Simulation summary

Within r²SCAN, TiTa2N [P4/nmm] (at the lattice parameters of TiV2N) is found to have a ρab (phonon-limited, 300 K) of 12.01 uOhm cm, a c-axis electron-phonon resistivity at 300 K of 31.16 uOhm cm, a λep of 0.403 and a conduction-electron mean free path at 300 K of 7.274 nm.

Al2ScSn [P4/mmm] was studied in r²SCAN, where its ρab (phonon-limited, 300 K) equals 13.44 uOhm cm, its c-axis electron-phonon resistivity at 300 K equals 11.71 uOhm cm, its λep equals 0.528 and its conduction-electron mean free path at 300 K equals 8.185 nm.

Within r²SCAN, TiGaAs [P4/nmm] is found to have a ρab (phonon-limited, 300 K) of 38.51 uOhm cm, a c-axis electron-phonon resistivity at 300 K of 64.33 uOhm cm, a λep of 1.177 and a conduction-electron mean free path at 300 K of 2.684 nm.

As measured, Sn (I41/amd) has a resistivity of 9.9 μΩ cm (β, single crystal, in the basal plane, 298 K), a resistivity of 13.3 μΩ cm (tetragonal, along c, 298 K) and an electron–phonon coupling constant of 0.6 (by McMillan's formula, inverted McMillan formula from Tc and the Debye temperature). beta-tin [I41/amd] was studied in GGA-PBEsol, where its ρab (phonon-limited, 300 K) equals 8.731 uOhm cm, its c-axis electron-phonon resistivity at 300 K equals 14.46 uOhm cm, its λep equals 0.792 and its conduction-electron mean free path at 300 K equals 8.962 nm.

MAX-phase V2GaC was studied in GGA-PBEsol, where its ρab (phonon-limited, 300 K) equals 14.95 uOhm cm, its c-axis electron-phonon resistivity at 300 K equals 32.36 uOhm cm, its λep equals 0.270 and its conduction-electron mean free path at 300 K equals 6.784 nm.

Within r²SCAN, CaMgAl [P-62m] is found to have a ρab (phonon-limited, 300 K) of 37.64 uOhm cm, a c-axis electron-phonon resistivity at 300 K of 17.74 uOhm cm, a λep of 0.370 and a conduction-electron mean free path at 300 K of 6.928 nm.

Experiment gives ZrB2 (P6/mmm) a resistivity of 9.2 μΩ cm (298 K). AlB2-type zirconium diboride was studied in r²SCAN, where its ρab (phonon-limited, 300 K) equals 4.862 uOhm cm, its c-axis electron-phonon resistivity at 300 K equals 5.921 uOhm cm, its λep equals 0.126 and its conduction-electron mean free path at 300 K equals 46.86 nm.

Within r²SCAN, Mg2TiCu [I4/mmm] is found to have a ρab (phonon-limited, 300 K) of 38.21 uOhm cm, a c-axis electron-phonon resistivity at 300 K of 46.73 uOhm cm, a λep of 0.365 and a conduction-electron mean free path at 300 K of 5.902 nm.